Simulation summary

Task: estimate the VASP (PBEsol with hybrid band edges) result for 10^17.9 cm⁻³ Al-doped 4H-SiC from growth at 2200 °C and anion share 1.
Answer: common logarithm of the number of holes per cubic centimeter 15.78, log₁₀ of the concentration of compensating charges in cm⁻³ 15.06 and dopant supersaturation -1.80 eV

Q: What does r2SCAN+U ΔSCF, scaled to measurement give for F6 Si1 Sr1 in #166?
A: The predicted lowest 4f → 5d excitation energy of Eu²⁺ is 4.04 eV.

Task: estimate the r2SCAN+rVV10 result for the (101) facet of Au1 Ba2 Br1 O2 in #71.
Answer: surface energy 0.5 J m⁻²

Task: estimate the DFT code (r2SCAN, Freysoldt) result for a monovacancy in Y2O3 (CN = 4 site, Δμ(O) = −4 eV).
Answer: energy depth of the first captured electron 2.44 eV, relaxation energy of the first added electron 0.899 eV, effective correlation energy U_eff 1.14 eV and binding energy Eb 0.000 eV

In the lab, SnS2 (P-3m1) shows a formation enthalpy of -153.6 kJ/mol, or -0.5307 eV/atom (298 K).
Task: estimate the r2SCAN+rVV10 result for berndtite (SnS2) in #164.
Answer: formation energy -0.5 eV per atom

Q: What does HSE06 defect energies in mass-action equilibrium give for CuScO2, doped with 10^19.6 cm⁻³ Mg, grown at 580 °C with anion share 1 and copper share 1 and 10^−1 bar of hydrogen, annealed at 450 °C (remark: hydrogen from H2 or its compound with the anion, whichever gives it the lower chemical potential)?
A: The common logarithm of the number of holes per cubic centimeter is 18.59 and the dopant supersaturation is 0.260 eV.

Task: estimate the r²SCAN result for Y2Ti5N8 in P-1.
Answer: mean atomic volume 11 Å³/atom

Q: What does r²SCAN give for Fe1 I1 Ni1 Th2 in #187?
A: The calculated density is 9.15 g/cm^3, the energy relative to the most stable decomposition products is 86 meV atom⁻¹, the cohesive energy is 4.96 eV per atom and the Fermi-level density of states is 0.87 per eV per atom.

In experiments on LaH2 (Fm-3m), the formation enthalpy is -207.5 kJ/mol.
Q: What does GGA-PBE give for fluorite-type LaH2?
A: The formation energy is -0.6 eV per atom.

Task: estimate the RPBE result for the (001) facet of Ba1 Sb1 Sr1 in #139.
Answer: DFT-RPBE adsorption energy Ead of molecularly adsorbed NH3 -0.43 eV

Task: estimate the r2SCAN+rVV10 result for cassiterite (SnO2).
Answer: net magnetization 0.0 μ_B/atom

Task: estimate the VASP (PBE) result for Ge in Si(001) at −2% strain under Cl at Δμ = −0.31 eV.
Answer: surface free energy 0.674 J m⁻², clearing threshold in Δμ -0.832 eV, distance in Δμ to the closest phase boundary 0.52 eV and energy change on segregation -0.0437 eV